Calculated properties

GaInO$_3$ in #169 by DFT-PBEsol → energy at which optical absorption first reaches 10 per micrometre 3.177 eV, optical reflectance for 589 nm light 12.53 %, n(589 nm) 2.095, optical extinction coefficient at a wavelength of 589 nm 0.015, n(193 nm) 1.827, optical extinction coefficient at a wavelength of 193 nm 0.539
Rh$_3$ScY$_2$ in #65 by DFT-PBEsol → ΔH$_f$ -0.84 eV atom⁻¹
IrRh2CoAl4 in R-3m, (10-10) surface, 4.8 Å film by hybrid DFT (HSE06) → calculated band gap 0.00 eV
Mg$_5$Sr in #191, neutral magnesium antisite on the strontium site (MgSr), cell size N$_{atoms}$ = 72 by hybrid DFT (HSE06) → mean density of states in a window of roughly ±0.4 eV centred on E$_F$ 0.487 states/eV per atom
AlWMo$_2$ in #123 by hybrid DFT (HSE06) → calculated band gap 0.00 eV
chalcopyrite SnCdAs$_2$, gadolinium replacing cadmium (GdCd), substituted fraction x = 1/8 by DFT (r2SCAN) (remark: doubtful) → net spin magnetic moment per cell 7.15 μB, largest atomic spin magnetic moment 7.079 μB
Pb$_2$SSe in #129 by HSE03 → calculated E$_g$^dir 0.651 eV [experimental value: PbS0.5Se0.5 (alloy, Fm-3m): band gap 0.33 eV (300 K)]
Al$_6$AuLa$_2$Ge$_4$ in #166 by DFT (r2SCAN) → lattice parameter a 4.260 Å, length of lattice vector c 53.21 Å
Ca4MgS5 in Immm, neutral Ca vacancy (site 2 of 2), 30-atom cell, from the pure elements by MACE-MPA-0+D3(BJ) (machine-learned potential) → E$_{form}$ 6.77 eV
Nb4NiInC2 in P-6m2, (11-20) surface, 4.7 Å film by MACE-MPA-0 (machine-learned potential) → specific surface energy 2.06 J m⁻²
V$_2$MgO$_6$ in #15, (001) surface plane, t$_{film}$ = 8.1 Å by OFR2 → ionization potential 8.04 eV
Al$_2$Ga$_3$As$_5$ in #119, (100) surface plane, t$_{film}$ = 6.0 Å by DFT (LDA) → ionization potential 5.32 eV
ZnCaAsH in #166 by mBEEF → reciprocal of the direction-averaged inverse hole effective mass 0.218 mₑ
Sc$_5$Sb$_4$Bi in #71, neutral native scandium interstitial (Sc$_\text{i}$), relative to the pure elements, supercell of 30 atoms by DFT (LDA) (remark: doubtful: it includes the strain energy of another functional's geometry) → E$_{form}$ 1.49 eV
CuAgScY in #99 by DFT (LDA) → mean density of states in a window of roughly ±0.2 eV centred on E$_F$ 0.762 states/eV per atom, mean carrier speed at the Fermi energy 3.622 10⁵ m/s
Ga$_4$Sc$_2$La in #71 by PET-MAD-S 1.6 (machine-learned potential) → bulk modulus 67 GPa
CeKSe$_4$ in #125, (100) surface plane, t$_{film}$ = 6.3 Å by PBEsol+SOC (remark: doubtful: the gap is so narrow that the bands may be crossed or inverted) → calculated band gap 0.09 eV [experimental value: bulk CeKSe4 (P4/nbm): optical gap 1.54 eV (at an unstated temperature, by UV-vis reflectance)]
W$_2$ZrHfC$_4$ in #12, neutral vacant hafnium site (VHf), relative to the pure elements, supercell of 32 atoms by DFT-PBEsol (remark: doubtful: it relaxed to a cell whose proportions differ from the given one's by over 8%) → E$_{form}$ 4.98 eV
SrAu2Zn2 in P4/nmm by GAM (remark: doubtful: the k-mesh, or the interpolation on it, may be too coarse) → mean density of states in a window of roughly ±0.2 eV centred on E$_F$ 0.475 states/eV per atom
FrRb2TaTe4 in I-42m, neutral Rb vacancy, 32-atom cell by DFT (r2SCAN) → average displacement of first-nearest-neighbor atoms away from the defect site -0.072 Å, maximum host-atom displacement 0.896 Å
YMg$_6$Ca$_2$ in #191, (11$\bar{2}$0) surface plane, t$_{film}$ = 13.6 Å by hybrid DFT (HSE06) (remark: doubtful) → mean density of states in a window of roughly ±0.2 eV centred on E$_F$ 0.858 states/eV per atom
Ti$_2$ZrC$_3$ in #139, silicon replacing carbon (SiC) (next to 2 Ti and 4 Zr), substituted fraction x = 1/15 by r2SCAN+SOC → substitution energy 3.82 eV
SnZnY$_2$ in #11, (010) surface plane, t$_{film}$ = 8.4 Å by DFT (r2SCAN) → calculated band gap 0.00 eV
Zr4AgAu3Zn8 in Imm2 by DFT (r2SCAN) → mean density of states in a window of roughly ±0.4 eV centred on E$_F$ 0.445 states/eV per atom, mixing enthalpy with respect to Cmcm ZrAuZn$_2$ and Cmcm ZrAgZn$_2$ 1.408 meV atom⁻¹
cubic ZnS by DFT-PBEsol → volume per atom 19.2 Å³ per atom [experimental value: volume 19.09 Å³/atom (diffraction)]
BiMg$_8$ in #139, (001) surface plane, t$_{film}$ = 8.9 Å by HSEsol+SOC (remark: doubtful) → mean density of states in a window of roughly ±0.2 eV centred on E$_F$ 0.435 states/eV per atom
Ga$_3$In$_5$P$_6$As$_2$ in #6, neutral vacant phosphorus site (VP) (site 5 of 6), relative to the pure elements, supercell of 32 atoms by DFT (LDA) (remark: doubtful: it includes the strain energy of another functional's geometry) → E$_{form}$ 2.49 eV
In$_5$Ti$_2$ in #127, mercury replacing indium (HgIn) (site 1 of 2), substituted fraction x = 1/20 by r2SCAN+SOC → mean density of states in a window of roughly ±0.4 eV centred on E$_F$ 0.659 states/eV per atom
Mg2ScZn in F-43m, neutral Zn vacancy, 32-atom cell by OFR2 → mean density of states in a window of roughly ±0.4 eV centred on E$_F$ 0.466 states/eV per atom
Cu$_2$Ca$_4$S$_3$O$_3$ in #5 by SOGGA (remark: doubtful: it includes the strain energy of another functional's geometry) → ΔH$_f$ -1.71 eV atom⁻¹
Al$_2$MgSe$_4$, cadmium replacing aluminum (CdAl) in a sheet, substituted fraction x = 1/8 by hybrid DFT (HSE06) (remark: doubtful) → electron work function 6.40 eV
AlZnFe$_2$ in #139, mercury replacing zinc (HgZn), substituted fraction x = 1/9 by PBEsol+DMFT → largest local d moment surviving at long times in the paramagnet 1.724 μB, maximum short-time (τ = 0) d-shell moment 2.228 μB